First-principles data

Crystal	Symmetry	System	experiment	Theory	Remark	Average volume per atom [Å³ per atom]
4H-SnS2	-	-	-	PBEsol+D3	doubtful: it relaxed to a cell whose proportions differ from the given one's by over 8%	21.8
tetragonal SrZnIn2Sn	I4mm, no. 107	-	-	PET-OMat-S (machine-learned potential)	-	27.6
NiAs-type IrSn	P63/mmc	-	volume = 19.05 Å³/atom (diffraction)	r2SCAN	-	19.5
trigonal CVMo	P3m1, no. 156	superlattice, 3/3 stacking	-	r2SCAN	-	11.7